Computed values

Within r2SCAN, a neutral Si-on-Ge antisite (Si_Ge) in ordered Ge0.5Si0.5O2 [I41md] (48-atom cell) is found to have a mean outward relaxation of the nearest neighbours around the defect of -0.070 Å and a maximum host-atom displacement Δr_max of 0.077 Å. ordered W0.2Mo0.8N [P-6m2] was studied in PBEsol, where its density of electronic states g(E) within roughly 0.4 eV on either side of the Fermi level equals 0.550 states/eV per atom. In5As3S3 [Pm] was studied in HSE06, where its theoretical largest gap near EF equals 0.972 eV and its theoretical HOMO-LUMO gap equals 0.972 eV. Within PBEsol, the (1 0 0) surface of SrLaGaO4 (strontium lanthanum gallate) [I4mm] (3.8 Å film) is found to have a theoretical electronic band gap of 2.86 eV. Within r2SCAN, O substituting for B (site 2 of 4) in B3Si [Imma] (1 in 48) is found to have a unit cell dimension a of 8.369 Å, a lattice constant b of 12.62 Å, a lattice constant c of 6.144 Å, an average distance from the impurity site to the 6 nearest atoms of 2.112 Å and a change in average atomic volume of -0.415 %. In substituting for Ga (site 2 of 2) in Sc3Ga2Al3N8 [P3m1] (1 in 6) was studied in r2SCAN, where its theoretical largest gap near EF equals 2.782 eV and its theoretical HOMO-LUMO gap equals 2.782 eV. A neutral Co vacancy in TiRuCoGe [F-43m] (32-atom cell) was studied in BEEF-vdW, where its density of electronic states g(E) within roughly 0.4 eV on either side of the Fermi level equals 0.474 states/eV per atom, its DOS spin polarization near EF equals 56.11 %, its total spin magnetic moment of the cell equals 5.021 μ_B and its largest single-site spin moment (m_max) equals 0.812 μ_B. Within r2SCAN, Sn replacing Si (Sn_Si) in Ti2CSi [P63/mmc] (1 in 8) is found to have a substitution energy of 0.54 eV. A neutral Ga vacancy (next to 2 Ga and 6 Mn) in Mn6Ga5 [P63/mmc] (44-atom cell) was studied in PBEsol (remark: doubtful), where its total spin magnetic moment of the cell equals 46.69 μ_B. Within PBEsol, Br replacing S (Br_S) in a sheet of HfSTe (12.5% Br) is found to have a density of electronic states g(E) within roughly 0.4 eV on either side of the Fermi level of 0.255 states/eV per atom. Within r2SCAN+D3(BJ), InTeI [C2/m] is found to have a unit cell dimension a of 15.80 Å, a lattice constant b of 4.402 Å and a lattice constant c of 7.535 Å. Ru2CuAl3 [P4/nmm] was studied in HSE06, where its density of electronic states g(E) within roughly 0.4 eV on either side of the Fermi level equals 0.229 states/eV per atom. Ca2Zn3Ge [Pmc21] was studied in r2SCAN+SOC (remark: doubtful: it includes the strain energy of another functional's geometry), where its enthalpy of formation equals -0.45 eV atom⁻¹. Ba2TaRuO6 [Fm-3m] was studied in PBEsol, where its density of electronic states g(E) within roughly 0.4 eV on either side of the Fermi level equals 0.377 states/eV per atom, its DOS spin polarization near EF equals -37.88 % and its largest single-site spin moment (m_max) equals 0.614 μ_B. Fe substituting for Cu in CoAg2Cu [Pmm2] (1 in 8) was studied in MACE-MPA-0 (machine-learned potential), where its substitution energy equals 0.23 eV. Within HSE06, a neutral Ni vacancy (V_Ni) in CaNiCuSi2 [I-4m2] (25-atom cell) is found to have a density of electronic states g(E) within roughly 0.4 eV on either side of the Fermi level of 0.367 states/eV per atom. β-bismuth orthotantalate was studied in PBEsol, where its unit cell dimension a equals 5.556 Å, its lattice constant b equals 7.682 Å and its lattice constant c equals 7.746 Å. Experimentally, it has a = 7.663, b = 5.588, c = 7.787 Å (neutron powder diffraction refinement, on the paper's own axes). Within PBEsol, a neutral Rh vacancy (V_Rh) in YRhAuAg [Pmmm] (32-atom cell, from the pure elements) is found to have a formation energy E_f of 1.62 eV. Within HISS, a 2D form of Sb2SSeTe [C2/m] (3 layers) is found to have an electron affinity of 4.66 eV. Within PBEsol, B2 SmRh is found to have a K0 of 96 GPa. A (001) surface slab of ordered LaP0.8As0.2 (about 11 Å thick ({110} on the underlying cubic axes), with Nd for the outermost La) was studied in PBEsol (remark: doubtful), where its density of electronic states g(E) within roughly 0.2 eV on either side of the Fermi level equals 1.323 states/eV per atom. A neutral P vacancy (V_P) (site 1 of 2) in Mn3FeP2 [Pmc21] (24-atom cell) was studied in PBEsol (remark: doubtful), where its mean outward relaxation of the nearest neighbours around the defect equals -0.130 Å and its maximum host-atom displacement Δr_max equals 1.397 Å. Within HISS, the (1 1 0) surface of AgCu5 [P4/mmm] (7.5 Å film) (remark: doubtful: it includes the strain energy of another functional's geometry) is found to have a surface energy σ of 1.23 J/m². A neutral Zr-on-Os antisite (Zr_Os) in ZrOsAs [P31m] (27-atom cell) was studied in MS-PBEl, where its density of electronic states g(E) within roughly 0.4 eV on either side of the Fermi level equals 0.473 states/eV per atom. Within PET-OMAD-S (machine-learned potential), Zn2Sn2BiAsSb2 [P1] is found to have an enthalpy of formation of -0.01 eV atom⁻¹. Within PBEsol, the (1 1 0) surface of Ca2LaRh [Cmcm] (3.7 Å film) is found to have a work function φ of 2.60 eV. Within LDA, neutral interstitial F (F_i) in elpasolite-type K2LiFeF6 [Fm-3m] (30-atom cell) is found to have a total spin magnetic moment of the cell of 14 μ_B and a largest single-site spin moment (m_max) of 4.070 μ_B. Within OFR2, a neutral Sc vacancy (V_Sc) (11-fold site) in Sc4RhNi2 [R-3m] (28-atom cell) is found to have a density of electronic states g(E) within roughly 0.4 eV on either side of the Fermi level of 0.656 states/eV per atom. Within MS-B86bl, AuIn8 [I4/mmm] (remark: doubtful: it includes the strain energy of another functional's geometry) is found to have an enthalpy of formation of -0.01 eV atom⁻¹. Within PBEsol, the (11-20) surface of SrHfP2 [R3m] (7.6 Å film) is found to have an electron affinity of 3.29 eV. Within r2SCAN+D3(BJ), a sheet of Cu2TeBr6 [R-3] (1 layer) is found to have a valence band maximum below the vacuum level of 5.96 eV. Re2WNi12 [I4/m] was studied in r2SCAN, where its cell volume per atom equals 11.2 Å³/atom.